How well do first-principles methods describe CoSi3P3 (P21)?

### Band gap
| source | value | notes |
|---|---|---|
| experiment | 1.46 eV | powder, diffuse reflectance |
| hybrid DFT (HSE06) | 1.89 eV | calculated |
| GW (G0W0 from r2SCAN) | 1.68 eV | calculated |
| evGW0 | 1.66 eV | calculated |
| DD-r2SCANH | 1.78 eV | calculated |
| DFT (r2SCAN) | 1.48 eV | calculated |
| r2SCAN+rVV10 | 1.48 eV | calculated |

### Direct gap
| source | value | notes |
|---|---|---|
| experiment | 1.63 eV | smallest direct gap, powder, diffuse reflectance |
| hybrid DFT (HSE06) | 2.07 eV | calculated |
| evGW0 from r2SCAN | 1.75 eV | calculated |
| DFT (r2SCAN) | 1.61 eV | calculated |
| GW (G0W0 from r2SCAN) | 1.81 eV | calculated |